W2Si3C5 (No. 44) (under uniaxial strain of -3% in the [010] direction) was studied in MACE-MPA-0 (machine-learned potential), where its atomic volume equals 11 Å3/atom.

Within r2SCAN, Sn4S2SeTe (No. 160) is found to have an atomic volume of 28 Å3/atom.

RbNbO3 (P4mm) was studied in PET-OMAD-S (machine-learned potential), where its atomic volume equals 16 Å3/atom. When RbNbO3 (P-1) is measured, the volume is 17.24 Å³/atom (diffraction).

Within SevenNet-0 (machine-learned potential), TiCoPtAl (No. 51) (under uniaxial strain of +1.5% in the [010] direction) is found to have an atomic volume of 14 Å3/atom.

Within LDA, SiSSe (Pmm2) is found to have an atomic volume of 22 Å3/atom.

Within PBEsol, SrY4Se5 (No. 166) is found to have an atomic volume of 24 Å3/atom.

Within r²SCAN+D3(BJ), MgSnCl6 (No. 149) is found to have an atomic volume of 23 Å3/atom.

Within WC, Mn2Ge (No. 194) (biaxial ε_∥ = +2.25%, (0001) plane) is found to have an atomic volume of 13 Å3/atom.

PbGe2SSe2 (No. 44) (external pressure of 4 GPa) was studied in PBEsol, where its atomic volume equals 22 Å3/atom.

Within rigid-ion Morse (force field), Gd2Sn2O7 (C2/m) is found to have an atomic volume of 17 Å3/atom.

Within PET-OMAD-S+D3(BJ) (machine-learned potential), Ga2Al2Se3S (No. 156) (external pressure of 1 GPa) is found to have an atomic volume of 22 Å3/atom.

Pb2Hg2S3Te (Amm2) was studied in PBEsol, where its atomic volume equals 30 Å3/atom.

Y2Ga3 (No. 63) was studied in HISS, where its atomic volume equals 22 Å3/atom.

Within PBEsol, ordered RhIn0.25Al0.75 (No. 123) (biaxial ε_∥ = -1%, (001) plane) is found to have an atomic volume of 14 Å3/atom.

Within EAM (force field), AgCo4Ni3 (No. 156) (biaxial ε_∥ = -0.75%, (0001) plane) is found to have an atomic volume of 12 Å3/atom.

Within PET-OMat-S (machine-learned potential), ScCr2Ge2 (No. 139) is found to have an atomic volume of 16 Å3/atom.